First-principles data

crystal  space group  case  functional  remark  result  measured
Hg4LaCd  P4/mmm, #123  -  PET-OMAD-S (machine-learned potential)  without LO-TO splitting  top optical phonon 105 cm⁻¹  -
anatase-type ZrO2  I41/amd  +1.2% biaxial strain in the (110) plane  HSE06  -  calculated band gap 5.6 eV  unstrained ZrO2 (phase not stated): band gap = 5.68 eV
Hf2WAl3  R-3m, #166  -  PBEsol  without LO-TO splitting  top optical phonon 493 cm⁻¹  -
AlB2-type TiB2  P6/mmm  -  PBEsol  -  volume 8 Å³ per atom  volume = 8.59 Å³/atom (diffraction)
NaZnP  P-6m2, #187  -  PBEsol+U+SOC  -  calculated band gap 0.7 eV  -
Ag4Al  Immm, #71  -  r2SCAN  -  volume 17 Å³ per atom  -
1T-VTe2  P-3m1, #164  -4.5% biaxial strain in the (0001) plane  HSE06+D3(BJ)  -  calculated band gap 0.0 eV  -
RaPbSO6  P312, #149  -  r2SCAN  without LO-TO splitting  top optical phonon 705 cm⁻¹  -
SrI2  R-3m, #166  -  BEEF-vdW  without LO-TO splitting  top optical phonon 126 cm⁻¹  -
CaYNi2  P4/mmm  -  r2SCAN  -  density of states within about 0.2 eV of the Fermi level 0.555 states/eV per atom; mean Fermi velocity 5.010 10⁵ m/s  -
TiPb2O6  P-31m, #162  -  TM  -  energy of formation -1.5 eV per atom  -
Mg3SSe2  Immm  +2% biaxial strain in the (001) plane  r2SCAN  -  volume 20 Å³ per atom  -
Mg3Co4Si4  I-43m, #217  -  r2SCAN  -  calculated band gap 0.0 eV  -
CoAl2  Fm-3m, #225  on the lattice of PtAl2  r2SCAN  without LO-TO splitting  top optical phonon 252 cm⁻¹  -
K5CuO4  C2/m, #12  -  r2SCAN  -  volume 19 Å³ per atom  -
Rb2SBr4I2  C2/m, #12  -  MACE-MPA-0 (machine-learned potential)  without LO-TO splitting  top optical phonon 250 cm⁻¹  -
Cu2HgGeS3Se  Cm  -  LDA  doubtful: it includes the strain energy of another functional's geometry  energy of formation -0.3 eV per atom  -
RbLi2As  R-3m, #166  -  PBEsol  without LO-TO splitting  top optical phonon 433 cm⁻¹  -
IrO3  R-3c, #167  -  r²SCAN+SOC  -  density of states within about 0.4 eV of the Fermi level 0.507 states/eV per atom  -
TiSi3C4  P-4m2, #115  -  SevenNet-0 (machine-learned potential)  -  lowest optical phonon at the zone centre (negative if imaginary) 175.8 cm⁻¹  -
delafossite PdCoO2  -  +1.5% uniaxial strain along [1-100]  LDA  -  density of states within about 0.2 eV of the Fermi level 0.170 states/eV per atom; mean Fermi velocity 5.065 10⁵ m/s  -
wurtzite BP  -  +0.8% uniaxial strain along [0001]  PET-OMAD-S+D3(BJ) (machine-learned potential)  -  volume 11 Å³ per atom  unstrained BP (F-43m): volume = 11.77 Å³/atom (diffraction)
In2Al5P7  R3m, #160  -  r²SCAN+D4  -  energy of formation -0.6 eV per atom  -
Hf2RuCu  Fm-3m, #225  +0.8% uniaxial strain along [110]  WC  -  density of states within about 0.2 eV of the Fermi level 0.749 states/eV per atom; mean Fermi velocity 3.745 10⁵ m/s  -
NiCuAl2  Cm  -  PBEsol  without LO-TO splitting  top optical phonon 374 cm⁻¹  -
CrAg5  Cmmm, #65  -  MS0  -  density of states within about 0.4 eV of the Fermi level 0.285 states/eV per atom; largest spin moment on one atom 3.956 μB  -
FrCs3Br4  Cmmm, #65  -2.25% biaxial strain in the (010) plane  r2SCAN  -  lattice constant a 10.17 Å; lattice constant b 14.79 Å; lattice constant c 5.085 Å; density 4.087 g/cm³; mean distance to the nearest neighbour 3.587 Å; shortest distance from Fr to its first shell of neighbours 3.628 Å  -
Mg2Sc6O  Fm-3m, #225  -  HSE06  -  bulk modulus 65 GPa  -
CdHgS2  R3m, #160  -  HSE06  -  calculated band gap 1.0 eV  -
Ca3PIBr2  P4/mmm  -  HSE06  -  energy of formation -1.8 eV per atom  -
Ni2Ga2Al  P-3m1, #164  +0.5% biaxial strain in the (0001) plane  PET-OMAD-S (machine-learned potential)  -  energy relative to the unstrained cell 0.579 meV/atom; mean in-plane stress, positive in tension 1.374 GPa  -
NbMo6  R-3m, #166  -  GAM  -  density of states within about 0.2 eV of the Fermi level 0.513 states/eV per atom  -